## AuInSn3 (space group Cc), ε_[001] = -1.5%, uniaxial
RPBE results
calculated band gap: 0.00 eV

## YPt5 (space group P6/mmm)
r2SCAN meta-GGA results
calculated band gap: 0.00 eV

## Au3Ag2In2Sn2 (space group Imm2), (100)-plane biaxial strain: -0.75%
GGA-PBE results
calculated band gap: 0.00 eV

## ordered Ge0.375Si0.625 (space group P3m1), (0001)-plane biaxial strain: -1%
GFN1-xTB (tight binding) results
calculated band gap: 0.23 eV

## ScGaInAlO6 (space group Cm), +1.6% uniaxial strain along [010]
RPBE results
calculated band gap: 2.91 eV

## AlB3N4 (space group Pmm2)
DFT-LDA results
calculated band gap: 2.10 eV

## B2AlN3 (space group P3m1)
GGA-PBE results
calculated band gap: 3.14 eV

## B20 ruthenium monosilicide
r2SCAN+rVV10 results
calculated band gap: 0.29 eV
measured: band gap 0.31 eV (activated resistivity)

## copper (space group Fm-3m), 16 GPa
r2SCAN+D3(BJ) results
calculated band gap: 0.00 eV
measured: Cu (Fm-3m) at ambient pressure: band gap 0 eV (a metal, no gap)

## K2PdC2 (space group P-3m1)
GW (G₀W₀@PBE) results
calculated band gap: 2.02 eV
measured: optical gap 2.55 eV (at the absorption edge's inflection point, at an unstated temperature, by diffuse reflectance, on a powder)

## tungsten ditelluride, nanosheet, biaxial in-plane strain ε = +1.5%
HSE06@PBE results
remark: doubtful: the step to a band edge, which was taken from another method's bands, may not hold here
calculated band gap: 1.43 eV

## lithium strontium orthosilicate (space group P3_121), 15 GPa
GGA-PBEsol results
calculated band gap: 5.10 eV

## WMoS2Se2 (space group R3m)
rev-vdW-DF2 results
calculated band gap: 0.58 eV
measured: WMoS2Se2 (alloy, P63/mmc): optical gap 1.74 eV (nanostructure, UV-Vis absorbance)

## 2H-tin disulfide (space group P-3m1), +1% equibiaxial strain in (0001), other strain components zero
PBE+D3(BJ) results
remark: doubtful
calculated band gap: 1.09 eV
measured: unstrained SnS2 (P-3m1): band gap 2.31 eV

## cadmium bromide, nanosheet
GGA-PBEsol results
calculated band gap: 3.33 eV

## BiNbSe4, nanosheet, -0.75% in-plane uniaxial strain perpendicular to the shortest lattice vector
GGA-PBE results
calculated band gap: 0.00 eV